Computed values

DFT-PBE predicts that PbTiO3 [Fd-3m] has a density ρ of 7.27 g/cm³, an energy above the lowest-energy combination of other phases of 197 meV/atom, an E_coh per atom of 5.64 eV/atom and a DOS at the Fermi level of 0.48 per eV per atom. As measured, PbTiO3 (tetragonal, P4mm) has a density of 7.94 g/cm³ (calculated from crystal structure).

DFT-r2SCAN gives LaOF [Pnma] a volume per atom of 14.8 Å³ per atom. Experimentally, LaOF (R-3m) has a volume of 15.96 Å³/atom (diffraction).